BaPPd (P-6m2, no. 187) / r²SCAN / volume: 24 Å³ per atom
Cd2P2O7 (C2/m) / r²SCANh / volume: 12 Å³ per atom; vs experiment: Cd2P2O7 (P-1): volume 12.12 Å³/atom (292 K, diffraction)
CuNiSn (P4/nmm, no. 129) / r²SCAN / volume: 15 Å³ per atom
Hf2V3Pt (R-3m), +0.75% uniaxial strain along [0001] / GGA-PBEsol / volume: 16 Å³ per atom
BaHf3Se8Sr (Cm, no. 8) / GGA-PBEsol / volume: 29 Å³ per atom
zinc-blende InSb (F-43m, no. 216), +1% uniaxial strain parallel to [110] / PET-OMAD-S+D3(BJ) (machine-learned potential) / volume: 34 Å³ per atom; vs experiment: unstrained InSb (F-43m): volume 33.85 Å³/atom (diffraction)
WC-type TeZr / WC / volume: 24 Å³ per atom; vs experiment: volume 23.68 Å³/atom (diffraction)
W4V2CN (P-3m1) / r²SCAN / volume: 13 Å³ per atom
I6LuSb (C2, no. 5) / SevenNet-0+D3(BJ) (machine-learned potential) / volume: 40 Å³ per atom
AlO4W (C2/m, no. 12), -1% biaxial strain parallel to (001) / HSE / volume: 10 Å³ per atom; vs experiment: unstrained AlO4W (C2/m): volume 9.78 Å³/atom (diffraction)
kesterite Cu2Se4SnZn (I-4, no. 82), pressurized to 4.5 GPa / r²SCAN+rVV10 / volume: 21 Å³ per atom; vs experiment: Cu2Se4SnZn (I-42m) at ambient pressure: volume 22.93 Å³/atom (diffraction)
S4SrW (I4_1/a, no. 88) / mBEEF / volume: 27 Å³ per atom
BiI6Li2Na (R3, no. 146), -1.5% biaxial strain parallel to (0001) / AM05 / volume: 35 Å³ per atom
Al2InN3 (Imm2, no. 44), -0.5% biaxial strain parallel to (010) / GAM / volume: 12 Å³ per atom
AuI2Rb3 (Immm, no. 71) / r²SCAN / volume: 48 Å³ per atom
Na2S5 (C2/m) / r²SCAN / volume: 21 Å³ per atom; vs experiment: Na2S5 (Pnma): volume 23.19 Å³/atom (diffraction)
Ag3C6LiNa2 (R32, no. 155), +0.75% uniaxial strain parallel to [11-20] / GGA-PBEsol / volume: 20 Å³ per atom
BiBr6K2Li (R3, no. 146) / WC / volume: 32 Å³ per atom
Sr2CuZn (R3m) / LDA / volume: 30 Å³ per atom
Y2Ir2In (Immm) / r²SCAN+rVV10 / volume: 21 Å³ per atom
Bi2VSbO8 (I-4), at 10 GPa / HSE / volume: 12 Å³ per atom
HfI6Ru (P-31m, no. 162) / HSE06+D3 / volume: 38 Å³ per atom
fcc Ag, +1.6% uniaxial strain parallel to [111] / WC / volume: 17 Å³ per atom; vs experiment: unstrained Ag (Fm-3m): volume 17.06 Å³/atom (diffraction)
CsFH (C2/m, no. 12) / LDA (remark: doubtful: it relaxed to a cell whose proportions differ from the given one's by over 8%) / volume: 20 Å³ per atom